DFT results

* orthorhombic ordered W₀.₂₅Mo₀.₇₅S₂ in Pmm2, +1.5% biaxial strain parallel to (010): GFN1-xTB (tight binding) (remark: doubtful: it relaxed to a cell whose proportions differ from the given one's by over 8%) volume 18.0 Å³/atom
* orthorhombic ordered Hf₁.₅Zr₀.₅N in Amm2, uniaxial [001] strain of -1.2%: PET-MAD-S 1.6 (machine-learned potential) energy relative to the unstrained cell 2.014 meV/atom, uniaxial stress, positive in tension -3.651 GPa
* LiAu in R-3m: PET-MAD-S 1.6 (machine-learned potential) volume 15.6 Å³/atom
* orthorhombic ZrTaSi₂ in Pmmm: AM05 (remark: doubtful: it includes the strain energy of another functional's geometry) formation energy -0.47 eV/atom
* orthorhombic Ba₃Al₂Si₂ in Immm, +3% (100) biaxial strain, out-of-plane dimension fixed: DFT-r2SCAN mean distance to the nearest neighbour 3.004 Å, shortest distance from Ba to its first shell of neighbours 3.565 Å, longest distance from Ba to its first shell of neighbours 3.839 Å
* orthorhombic AgCo₃ in Pmmm: PET-OMat-S (machine-learned potential) formation energy 0.26 eV/atom
* stishovite (silicon dioxide) in P4₂/mnm, uniaxial [110] strain of -2.4%: HSE06@PBE calculated band gap 7.72 eV [observed: unstrained SiO2 (P42/mnm): optical gap = 8.75 eV (single crystal, 290 K, optical absorption threshold)]
* cubic Cd₃SnTe₄ in Pm-3m: DFT-PBEsol density 7.195 g/cm³, mean distance to the nearest neighbour 3.032 Å, lattice constant a 6.064 Å, mean distance from the Cd site to its 6 nearest neighbours 3.032 Å
* rhombohedral Mg₄PdO₆ in R-3c: DFT-PBE hole mass (harmonic mean over directions) 2.966 m_e
* MnFeNi2 in P4/mmm: DFT-PBEsol (remark: not the ground state) lattice constant a 3.487 Å, lattice constant c 3.531 Å, density 8.822 g/cm³, mean distance to the nearest neighbour 2.466 Å
* rhombohedral ordered Ga₀.₆Al₀.₄As₀.₈Sb₀.₂ in R3m, +2.4% biaxial strain parallel to (0001): DFT-PBEsol energy relative to the unstrained cell 11.75 meV/atom, mean in-plane stress, positive in tension 3.226 GPa
* rhombohedral Ga₂Se₂Te in R-3m: rVV10 volume 24.8 Å³/atom [observed: Ga2Se2Te (I41md): volume = 28.26 Å³/atom (diffraction)]
* wurtzite boron nitride, uniaxial [0001] strain of +1%: MACE-MPA-0 (machine-learned potential) volume 5.9 Å³/atom [observed: unstrained BN (F-43m): volume = 5.91 Å³/atom (diffraction)]
* cubic ordered Mg₀.₅Zn₀.₅Ga₂O₄ in F-43m: MACE-MPA-0 (machine-learned potential) longitudinal speed of sound in a polycrystal 6.897 km/s, transverse speed of sound in a polycrystal 3.637 km/s, elastic Debye temperature 548.1 K
* CeLuB6C6 in R3m: DFT-PBEsol formation energy -0.06 eV/atom
* trigonal PbSbAsO₆ in P312: PET-OMAD-S (machine-learned potential) volume 13.9 Å³/atom
* orthorhombic ordered W₀.₂₅Mo₀.₇₅Te₂ in Imm2: optB88-vdW formation energy -0.14 eV/atom
* monoclinic ordered Ta₀.₇₅Nb₀.₂₅C in C2/m, +2% biaxial strain parallel to (001): PET-OMAD-S (machine-learned potential) energy relative to the unstrained cell 14.24 meV/atom, mean in-plane stress, positive in tension 10.29 GPa
* WNb2CN2 in C2: PET-MAD-S 1.6 (machine-learned potential) bulk modulus 270 GPa
* rhombohedral SrZrPd₂P₂ in R3m: PET-OMat-S (machine-learned potential) lowest optical phonon at the zone centre (negative if imaginary) 27.88 cm⁻¹
* Li2ZnOSe in P4/mmm, -1.2% uniaxial strain along [100]: DFT-PBE (remark: doubtful: the gap is so narrow that the bands may be crossed or inverted) calculated smallest direct gap 0.395 eV
* rhombohedral LaBiFe₂O₆ in R3, -2% biaxial strain parallel to (0001): DFT-PBE lattice constant a 5.506 Å, lattice constant c 14.04 Å, density 7.509 g/cm³, mean distance to the nearest neighbour 2.032 Å, shortest distance from Fe to its first shell of neighbours 1.926 Å, longest distance from Fe to its first shell of neighbours 2.133 Å
* orthorhombic Ba₂SrTi₃O₉ in Cmmm, uniaxial [001] strain of -0.75%: DFT-PBE lattice constant a 5.664 Å, lattice constant b 16.98 Å, lattice constant c 3.964 Å, density 5.662 g/cm³, mean distance to the nearest neighbour 2.153 Å, shortest distance from Ti to its first shell of neighbours 1.982 Å
* hexagonal InScO₃ in P6₃/mmc: DFT-HSE06 calculated band gap 3.70 eV
* tetragonal gadolinium copper oxide (Gd₂CuO₄) in I4/mmm: PW91 calculated band gap 0.00 eV [observed: optical gap = 1.36 eV]
* tetragonal CoNiAl₂ in P4/mmm, +1.2% biaxial strain parallel to (100): PET-OMAD-S (machine-learned potential) volume 11.6 Å³/atom
* cubic ordered CdTe₀.₇₅Se₀.₂₅ in P-43m, in the Hg₄Te₃Se lattice: DFT-r2SCAN hole mass (harmonic mean over directions) 0.204 m_e
* antifluorite dilithium selenide in Fm-3m: PET-MAD-S 1.6 (machine-learned potential) (remark: without LO-TO splitting) highest zone-center phonon 337 cm-1
* monoclinic ordered Mg₀.₅Hg₀.₅Te₅ in C2/m, external pressure of 4 GPa: optB88-vdW density of states within about 0.4 eV of the Fermi level 0.390 states/eV per atom
* WSSe, sheet, +1.2% biaxial strain in its plane: DFT-PBE energy relative to the unstrained cell 4.378 meV/atom, mean in-plane stress, positive in tension 1.869 N/m
* Li2NiW2O8 in P-1, +1% biaxial strain in the (010) plane: DFT-PBE largest spin moment on one atom 1.574 μB, energy relative to the unstrained cell 1.184 meV/atom, mean in-plane stress, positive in tension 2.112 GPa [observed: Li2NiW2O8 (P-1): ordered moment = 1.8 μB (for Ni, at 1.5 K, by neutron diffraction, on a powder)]
* magnesium dichloride (MgCl₂), 2D slab: PBE+D3(BJ) electron affinity 2.14 eV